Calculated properties

body-centered cubic Sr, (110) slab, 9.9 Å thin film | PW91 | work function φ: 2.6 eV; vs lab value: Sr (Fm-3m): work function 2.74 eV (approximate, photoelectric threshold)
SiO2 (No. 9), (010) slab, 13.1 Å thin film | PBE+D3 | calculated minimum direct energy gap: 1.517 eV; vs lab value: bulk SiO2 (P42/mnm): optical gap 8.75 eV (single crystal, 290 K, optical absorption threshold)
NaLi3C2O6 (No. 12) | DFT-PBEsol (remark: doubtful: the cell and its end members may not have kept one structure) | mixing enthalpy with respect to C2/m Na2CO3 and C2/m Li2CO3: 36.70 meV atom⁻¹
indium gallium nitride In2GaN3 (No. 156), Cd_In defect (site 4 of 4), substitution level 1/12 | DFT (LDA) (remark: doubtful: it includes the strain energy of another functional's geometry) | ΔE_sub: 2.2 eV
Pd-Ag compound PdAg3 (No. 139) | DFT-PBE | V/N: 17 A^3/atom
MoSeTe (No. 164), nanosheet, 2 layers thick | PBE+D2 | energy of cleavage: 0.5 J m-2
InAlAsSb (No. 25), In_Al× defect, calculated in a cell of 32 atoms | DFT-PBE | mean outward NN displacement Δr around the defect: 0.145 Å | maximum host-atom displacement: 0.148 Å
HfZrSe2Te2 (No. 6), nanosheet, 2 layers thick | PBE+D3(BJ) (remark: doubtful) | work function φ: 4.8 eV
calcium zinc cadmium oxide Ca10ZnCdO12 (No. 12) | MACE-MPA-0 (machine-learned potential) | Voigt–Reuss–Hill shear modulus: 60.15 GPa | Young's modulus (Voigt–Reuss–Hill average): 151.9 GPa | frequency of the highest optical mode at Γ in the computed cell: 499.9 cm^-1 | mixing enthalpy with respect to P2/m Ca5ZnO6 and P2/m Ca5CdO6: 1.789 meV atom⁻¹ | νH: 0.263 | longitudinal wave speed cL in a polycrystal: 6.936 km/s
CsCl-type LiAg (No. 221), (110) slab, 8.9 Å thin film | DFT-PBEsol (remark: doubtful: it includes the strain energy of another functional's geometry) | specific surface energy: 0.7 J m-2
SnPtS4 (P2/m), sheet, 1 layer | DFT (LDA) | conduction band minimum below the vacuum level: 4.9 eV
Zn2SeS (No. 115), S_Se× defect, calculated in a cell of 32 atoms | DFT-r2SCAN | calculated maximum gap around the Fermi energy: 2.194 eV | calculated HOMO-LUMO energy gap ΔEHL: 2.194 eV
PtSe2, sheet | DFT (LDA) (remark: doubtful: the average over energy may be far from the value at the Fermi level itself, and can even change the other way) | density of states N(E) averaged over approximately EF ± 0.4 eV: 0.013 states/eV per atom
tantalum tungsten nitride TaWN2 (No. 156), (11-20) slab, 6.0 Å thin film | DFT-PBEsol (remark: doubtful: it includes the strain energy of another functional's geometry) | specific surface energy: 1.5 J m-2
indium gallium aluminum oxide InGa2AlO6 (No. 8), In_Ga× defect (6-fold site), calculated in a cell of 30 atoms | DFT-PBE | mean outward NN displacement Δr around the defect: 0.125 Å | maximum host-atom displacement: 0.177 Å
Ga3AlN3P (No. 8) | DFT-PBEsol | formation energy from the elements: -0.5 eV/atom